Calculated properties

[DFT-r2SCAN] LiF2, sheet (remark: doubtful): density of electronic states g(E) within roughly 0.4 eV on either side of the Fermi level = 1.281 states/eV per atom
[BLYP] hexagonal Mg14AlSb [#187]: density of electronic states g(E) within roughly 0.4 eV on either side of the Fermi level = 0.403 states/eV per atom
[DFT-PBEsol] Zr6AlSiC4 [P-6m2]: density of electronic states g(E) within roughly 0.4 eV on either side of the Fermi level = 0.294 states/eV per atom
[DFT-PBEsol] cubic LiW2O4 [#227]: density of electronic states g(E) within roughly 0.4 eV on either side of the Fermi level = 0.393 states/eV per atom
[LAK] tetragonal ordered TiW0.5Mo0.5Al6 [#139], under 6 GPa: density of electronic states g(E) within roughly 0.4 eV on either side of the Fermi level = 0.220 states/eV per atom
[DFT-PBE] TaRu3 [R-3m]: density of electronic states g(E) within roughly 0.4 eV on either side of the Fermi level = 1.117 states/eV per atom, relative energy vs. the Pm-3m polymorph = -1.25 meV per atom
[LAK] monoclinic ScTi4TaGa8 [#12], [001] axis strained uniaxially by -3%: density of electronic states g(E) within roughly 0.4 eV on either side of the Fermi level = 0.583 states/eV per atom
[DFT (LDA)] tetragonal ordered CdSe0.5S0.5 [#123] (remark: doubtful): density of electronic states g(E) within roughly 0.4 eV on either side of the Fermi level = 0.156 states/eV per atom
[DFT-PBEsol] trigonal Mo3ReS7Te [#156]: density of electronic states g(E) within roughly 0.4 eV on either side of the Fermi level = 0.191 states/eV per atom
[DFT (LDA)] Hf2Pt3Se10 [P-3m1]: density of electronic states g(E) within roughly 0.4 eV on either side of the Fermi level = 0.197 states/eV per atom
[DFT-PBEsol] δ-MoN [P63mc]: density of electronic states g(E) within roughly 0.4 eV on either side of the Fermi level = 0.399 states/eV per atom
[DFT-PBE] hexagonal CrWN2 [#194] (remark: doubtful): density of electronic states g(E) within roughly 0.4 eV on either side of the Fermi level = 0.633 states/eV per atom
[WC] cubic WTe2 [#205]: density of electronic states g(E) within roughly 0.4 eV on either side of the Fermi level = 1.347 states/eV per atom
[DFT-PBEsol] monoclinic ordered CoNiSi0.75Ge0.25 [#6], [010] axis strained uniaxially by -1%: density of electronic states g(E) within roughly 0.4 eV on either side of the Fermi level = 0.776 states/eV per atom
[r²SCAN+D3(BJ)-ATM] monoclinic Ti5MoIr6 [#6]: density of electronic states g(E) within roughly 0.4 eV on either side of the Fermi level = 0.640 states/eV per atom
[DFT-r2SCAN] Ga3Te2S [P-3m1], P3m1 order with 17% unlike pairs (remark: doubtful: a label or description may not fit the structure that was computed): density of electronic states g(E) within roughly 0.4 eV on either side of the Fermi level = 0.367 states/eV per atom, total energy with respect to the P-3m1 configuration with 33% unlike-atom pairs = -10.16 meV per atom
[DFT (LDA)] trigonal NbSi5C3Ge3 [#156]: density of electronic states g(E) within roughly 0.4 eV on either side of the Fermi level = 0.294 states/eV per atom
[DFT-PBEsol] L12 Fe3Ga [Pm-3m], spins ferromagnetic: density of electronic states g(E) within roughly 0.4 eV on either side of the Fermi level = 0.639 states/eV per atom, DOS spin polarization near EF = -23.51 %, largest atomic spin magnetic moment = 2.300 Bohr magnetons; vs expt.: Fe3Ga (Fm-3m): ordered moment = 2.5 μB (for Fe)
[DFT (LDA)] Au2HgIn [P-6m2], at 0.5 GPa: density of electronic states g(E) within roughly 0.4 eV on either side of the Fermi level = 0.357 states/eV per atom
[DFT (LDA)] orthorhombic ordered Ni3Li3ZnSn0.5Ge0.5 [#42], in the unit cell of Pt6Li6Zn2SnGe: density of electronic states g(E) within roughly 0.4 eV on either side of the Fermi level = 0.631 states/eV per atom
[DFT-PBEsol] NbMn2 [P63/mmc]: density of electronic states g(E) within roughly 0.4 eV on either side of the Fermi level = 1.456 states/eV per atom
[WC] tetragonal Fe8Co7Ni [#123], (001)-plane biaxial strain: +1%: density of electronic states g(E) within roughly 0.4 eV on either side of the Fermi level = 0.808 states/eV per atom, DOS spin polarization near EF = -58.97 %, largest atomic spin magnetic moment = 2.847 Bohr magnetons
[DFT-r2SCAN] tetragonal MgV2O4 [#141]: density of electronic states g(E) within roughly 0.4 eV on either side of the Fermi level = 0.453 states/eV per atom
[DFT-PBEsol] Fe3CoPt3Ni5 [Pmm2]: density of electronic states g(E) within roughly 0.4 eV on either side of the Fermi level = 0.896 states/eV per atom, DOS spin polarization near EF = -48.13 %, largest atomic spin magnetic moment = 2.927 Bohr magnetons